DFT results

rhombohedral caesium germanium bromide (space group R3m) | HSE06+D3 | formation energy from the elements: -1.23 eV per atom
defect chalcopyrite In2HgTe4 | rev-vdW-DF2 | formation energy from the elements: -0.24 eV per atom
chalcopyrite silver aluminium telluride | revTPSS | formation energy from the elements: -0.26 eV per atom
half-Heusler lithium zinc nitride | vdW-DF3-opt2 | formation energy from the elements: -0.40 eV per atom [lab value: formation enthalpy -137 kJ/mol, or -0.475 eV/atom (powder, high-temperature oxide melt drop solution calorimetry)]